Computed values

| Compound | Space group | Case | experiment | Theory | Remark | Result |
|---|---|---|---|---|---|---|
| C2 Si1 Zr1(11-20) surface | P63mc, hexagonal | 8.4 Å film | - | HSE06@PBE | - | ionization energy 3.62 eV |
| ordered W0.5Mo0.5(0 1 0) surface | Cmmm, orthorhombic | 9.0 Å film | - | r2SCAN | - | work function 4.81 eV |
| Rb2CaH4 | I4/mmm | (001) surface, 14.6 Å film | - | HSE06@PBE | - | computed band gap 4.16 eV |
| Au2 Ga2 In1 | - | (0001) film, about 13 Å thick (on the ordered crystal's own axes), with Sn for the outermost Ga | - | PBEsol | - | density of electronic states g(E) within roughly 0.2 eV on either side of the Fermi level 0.555 states/eV per atom |
| rock-salt SnTe(0 0 1) surface | Fm-3m, cubic | 19.2 Å film | - | PBE | - | surface formation energy 0.13 J m⁻² |
| As1 B2 N1 | C2/m, monoclinic | - | - | PBE | - | minimum distance between any two atoms 1.443 angstrom |
| ordered Cd0.5Zn0.5SnO3 | R3, rhombohedral | - | - | HSE06 | - | computed band gap 2.91 eV |
| Cd2V2O7 | C2/m | (110) surface, 5.4 Å film | - | PBE | - | computed band gap 2.62 eV |
| Mg5 O6 Zn1 | Cmmm, orthorhombic | V_Mg^{0} defect (site 3 of 3), 24-atom cell, from the pure elements | - | PBE+D3 | doubtful: it includes the strain energy of another functional's geometry | formation energy 7.95 eV |
| anatase-type ZrO2 | - | F_O defect, 5% F | - | r2SCAN | - | unit-cell edge length a 4.044 angstrom; c-axis lattice parameter 10.62 angstrom; average distance from the impurity site to the 3 nearest atoms 2.250 angstrom; change in average atomic volume 0.755 % |
| ordered Sc0.5Al0.5N(10-10) surface | R-3m, rhombohedral | 5.3 Å film | - | HSE06 | - | computed direct band gap 1.296 eV |
| ordered Hf0.8Ti0.2Se2 | C2/m, monoclinic | sheet, 1 layer | - | LDA | doubtful: it includes the strain energy of another functional's geometry | ΔE_f -1.25 eV/atom |
| Cd1 Mg2 Pr1 | Fm-3m, cubic | - | - | PBE | - | bulk elastic modulus 37 GPa |
| GeO2 | P6322 | - | GeO2 (P42/mnm): volume = 9.22 Å³/atom (diffraction) | PBE | - | atomic volume 18.2 Å³/atom |
| fcc Sc(1 1 1) surface | - | 8.1 Å film | - | r2SCAN | - | surface formation energy 1.28 J m⁻² |
| In1 S1 | P-6m2, hexagonal | sheet, 1 layer | - | PBE+D3(BJ) | - | ΔE_f -0.55 eV/atom |